First-principles data

* hexagonal potassium gold bromide (KAuBr2) (No. 194): HISS+SOC (remark: without LO-TO splitting) highest phonon wavenumber at q = 0 (without LO–TO splitting) 259 1/cm
* orthorhombic ordered Ba0.5Sr0.5Ag2 (No. 71), using the BaSrCu4 cell parameters: r2SCAN (remark: without LO-TO splitting) highest phonon wavenumber at q = 0 (without LO–TO splitting) 254 1/cm
* rhombohedral potassium metaniobate (No. 160), -1.5% strain applied along the [1-100] axis: PBEsol (remark: without LO-TO splitting) highest phonon wavenumber at q = 0 (without LO–TO splitting) 580 1/cm [measured: unstrained KNbO3 (R3m): highest zone-centre phonon 600 cm⁻¹ (A1(TO) frequency)]
* hexagonal barium palladium gold phosphide (Ba2PdAuP2) (No. 187), pressurized to 2 GPa: MACE-MPA-0 (machine-learned potential) (remark: without LO-TO splitting) highest phonon wavenumber at q = 0 (without LO–TO splitting) 234 1/cm
* hexagonal Ti3Fe2Ga3 intermetallic (No. 189): HSE06 (remark: without LO-TO splitting) highest phonon wavenumber at q = 0 (without LO–TO splitting) 285 1/cm
* Ba3Ga2WO9 (P-3m1): PBEsol (remark: without LO-TO splitting) highest phonon wavenumber at q = 0 (without LO–TO splitting) 781 1/cm
* tetragonal Ag2CdGeS4 (No. 121): LDA (remark: without LO-TO splitting) highest phonon wavenumber at q = 0 (without LO–TO splitting) 369 1/cm
* ZrTiGe2O8 (Immm): PET-OMat-S (machine-learned potential) (remark: without LO-TO splitting) highest phonon wavenumber at q = 0 (without LO–TO splitting) 779 1/cm
* orthorhombic ZnSc2In intermetallic (No. 47): PBEsol (remark: without LO-TO splitting) highest phonon wavenumber at q = 0 (without LO–TO splitting) 226 1/cm
* cotunnite-type plumbous bromide, pressurized to 2 GPa: PET-OMAD-S (machine-learned potential) (remark: without LO-TO splitting) highest phonon wavenumber at q = 0 (without LO–TO splitting) 146 1/cm
* orthorhombic MoPt2 intermetallic (No. 71), -1% strain applied along the [010] axis: r2SCAN (remark: without LO-TO splitting) highest phonon wavenumber at q = 0 (without LO–TO splitting) 182 1/cm
* cubic ordered NiSn1.25Ge0.75 (No. 215), under uniaxial strain of +2.4% in the [001] direction, other dimensions fixed: r2SCAN (remark: without LO-TO splitting) highest phonon wavenumber at q = 0 (without LO–TO splitting) 209 1/cm
* In2SiS (R-3m): PET-MAD-S 1.6 (machine-learned potential) (remark: without LO-TO splitting) highest phonon wavenumber at q = 0 (without LO–TO splitting) 236 1/cm
* rhombohedral ordered Sn0.5Ge2.5C (No. 160), +1.5% biaxial strain parallel to (0001), zero out-of-plane strain: r2SCAN (remark: without LO-TO splitting) highest phonon wavenumber at q = 0 (without LO–TO splitting) 861 1/cm
* L12 TaCo3 (Pm-3m), +0.8% biaxial strain in the (111) plane: HSE06 (remark: without LO-TO splitting) highest phonon wavenumber at q = 0 (without LO–TO splitting) 305 1/cm
* trigonal As3Ga2In4N3 (No. 156): PET-OMAD-S (machine-learned potential) (remark: without LO-TO splitting) highest phonon wavenumber at q = 0 (without LO–TO splitting) 574 1/cm